Simulation summary

| formula | space group | system | functional | remark | result | experimental value |
|---|---|---|---|---|---|---|
| HgTiN₂ | No. 156 | O_{N} (4-fold site), 1-in-18 replacement | MACE-MPA-0 (machine-learned potential) | - | energy of substitution -2.95 eV | - |
| Sc₂InAl₂N₅ | No. 12 | - | DFT (LDA) | - | calculated E_gap 0.77 eV | - |
| InScZnO₄ | No. 160 | - | DFT-PBEsol | - | frequency of the lowest Γ-point optical mode (negative values denote imaginary frequencies) 79.35 cm^-1 | - |
| wurtzite CdS | P63mc | - | HSE06@PBE | - | calculated E_gap 2.11 eV | band gap 2.4 eV (greenockite) |
| TaMoSe₄ | No. 187 | - | rVV10 | - | density of electronic states g(E) within roughly 0.4 eV on either side of the Fermi level 0.370 states/eV per atom | - |
| Fe | Fm-3m | - | MEAM (force field) | - | atomic volume 11.8 Å^3/atom | Fe (Im-3m): volume 11.78 Å³/atom (diffraction) |
| α-HgS(101̄0) slab | - | 11.9 Å slab | SCAN | - | conduction band minimum below the vacuum level 4.37 eV | - |
| ZrSi2-type HfSi₂(110) slab | - | 10.7 Å slab | PW91 | - | work function φ 2.96 eV | HfSi2 (Cmcm): work function 4.51 eV (298 K) |
| Mg₂AsH | No. 123 | Ge_{As}, 1-in-8 replacement | PET-MAD-S 1.6 (machine-learned potential) | - | energy of substitution 1.69 eV | - |
| Zr2PtCu | P4/mmm | (110) surface, 9.4 Å film | DFT-PBEsol | - | density of electronic states g(E) within roughly 0.2 eV on either side of the Fermi level 1.004 states/eV per atom | - |
| In₂SbCl | No. 187 | two-dimensional (2D) nanosheet, thickness of 3 layers | DFT-r2SCAN | doubtful | work function φ 3.43 eV | - |
| ordered Mg₀.₂₅Zn₀.₇₅O | No. 6 | - | mBJ | - | hole effective mass m_h* harmonically averaged over directions 1.187 m_e | - |
| GeSi₂(112̄0) slab | No. 156 | 7.8 Å slab, dangling bonds saturated with H | DFT-HSE06 | - | calculated minimum vertical band gap 1.846 eV | - |
| Al₃BAs₄ | No. 156 | O_{As} (site 4 of 4), 1-in-16 replacement | PBE+D3 | doubtful: it includes the strain energy of another functional's geometry | energy of substitution -1.92 eV | - |
| FeB-type MnB | No. 62 | - | DFT-PBEsol | - | atomic volume 8.1 Å^3/atom | volume 8.59 Å³/atom (300 K, diffraction) |
| ordered GeTe₀.₅Se₀.₅ | No. 26 | two-dimensional (2D) nanosheet, thickness of 4 layers | rev-vdW-DF2 | doubtful | ionization potential (IP) 4.10 eV | - |
| ordered W₀.₅Mo₀.₅(010) slab | No. 65 | 8.9 Å slab | WC | - | work function φ 4.85 eV | - |
| CuSnAs₂ | No. 122 | - | MACE-MPA-0 (machine-learned potential) | - | frequency of the lowest Γ-point optical mode (negative values denote imaginary frequencies) 65.56 cm^-1 | - |
| CsCl-type CoSi | No. 221 | Ir_{Co}, 1-in-16 replacement | DFT-PBE | - | unit-cell edge length a 2.801 angstrom; average of the 8 shortest interatomic distances from the doping site 2.507 angstrom; volume change per atom 1.818 % | - |
| ordered AlSb₀.₇₅P₀.₂₅ | No. 215 | - | DFT-r2SCAN | - | hole effective mass m_h* harmonically averaged over directions 0.225 m_e; Γ-point frequency of the computational cell's topmost phonon branch 363.9 cm^-1; energy relative to the composition-weighted average of AlSb and AlP in their F4̄3m forms 54.36 meV/atom | - |
| gray antimony (Sb) | - | (0001) face, 7.4 Å slab | DFT-PBEsol | doubtful: the k-mesh, or the interpolation on it, may be too coarse | density of electronic states g(E) within roughly 0.2 eV on either side of the Fermi level 0.099 states/eV per atom | - |
| Ga4Al2P5As | Pmm2 | neutral Ga-on-P antisite (site 2 of 5), 48-atom cell | DFT-r2SCAN | doubtful: the moment doesn't fit the electron count, so bands are partly filled on this k-mesh | net μ_spin per cell 1.322 μB; largest single-site spin moment (m_max) 0.129 μB | - |
| Pt₂Ni₂Si₃Ge | No. 107 | - | DFT-PBEsol | - | crystal density 10.38 g/cm^3; mean nearest-neighbor separation 2.381 angstrom; unit-cell edge length a 4.658 angstrom; unit cell dimension c 9.802 angstrom; mean bond length at the Si site for 10-fold coordination 2.604 angstrom; mean bond length at the Ge site for 10-fold coordination 2.607 angstrom | - |
| ZnGeSb2 | P-4m2 | - | DFT-PBE | - | density of electronic states g(E) within roughly 0.4 eV on either side of the Fermi level 0.409 states/eV per atom | - |